First-principles data

According to HSE12s, EuMg5 (F-43m) has a computed band gap E_g of 0.00 eV.
According to GW (G0W0@HSE06), Ca2Ga2O5 (Ima2) ((001) biaxial strain, ε = +2%) has a computed band gap E_g of 4.40 eV.
According to r2SCAN+D3(BJ)-ATM, Ba2Si3O8 (P21) ((001) biaxial strain, ε = +0.75%) has an atomic volume of 15.7 Å³ per atom. Experimentally, unstrained Ba2Si3O8 (P21) has a volume of 15.67 Å³/atom (diffraction).
According to GLLB-SC, YScSe2O6F2 (Pm) ((010) biaxial strain, ε = -0.8%) has a computed smallest direct gap of 6.309 eV.